Calculated properties

Within WC, TaAu3 in No. 221 is found to have a density of states within about 0.2 eV of the Fermi level of 1.728 states/eV per atom and a mean Fermi velocity of 2.069 10⁵ m/s. Within evGW@r2SCAN, C4H4O2 in No. 4 ((001)-plane biaxial strain: +3%, cell clamped out of plane) is found to have a calculated band gap of 8.19 eV. BaLaNiSbO6 in No. 8 was studied in SOGGA11 (remark: doubtful), where its mean electron mass equals 1.79 electron masses. ZnInSbTe in R3m was studied in B3LYP, where its calculated band gap equals 1.11 eV. Within rev-vdW-DF2, VReNbS6 in No. 8 is found to have a mean distance from the Re site to its 6 nearest neighbours of 2.394 Å. hcp Ru in P63/mmc was studied in MS-PBEl, where its density of states within about 0.2 eV of the Fermi level equals 0.760 states/eV per atom and its energy relative to the fcc structure equals -119.8 meV/atom. Within rev-vdW-DF2, NbSeS in No. 156 is found to have a density of states within about 0.4 eV of the Fermi level of 0.529 states/eV per atom and an energy relative to the P-3m1 order with 25% unlike pairs of -1.861 meV/atom. Within r²SCAN, CaLiGa3 in I-4m2 is found to have an energy of formation of -0.48 eV per atom. MnF3 in No. 221 (FM spin arrangement) was studied in GGA-PBEsol, where its volume equals 14.2 Å³ per atom. Experimentally, MnF3 (C2/c) has a volume of 12.55 Å³/atom (diffraction). Within GGA-PBEsol, Au4Hf2Se5S in No. 6 is found to have a reflectance at 589 nm of 42.24 %, a refractive index at 589 nm of 3.691, a refractive index at 193 nm of 1.793 and an extinction coefficient at 193 nm of 1.695. Within PET-OMat-S (machine-learned potential), Re2MoTe6 in P-6m2 (remark: doubtful: it includes the strain energy of another functional's geometry) is found to have an energy of formation of 0.03 eV per atom. Ruddlesden-Popper Ba2SnO4 in I4/mmm (+3% shear strain between [110] and [001]) was studied in rigid-ion Morse (force field), where its energy relative to the unstrained cell equals 1.410 meV/atom and its shear stress equals 0.924 GPa.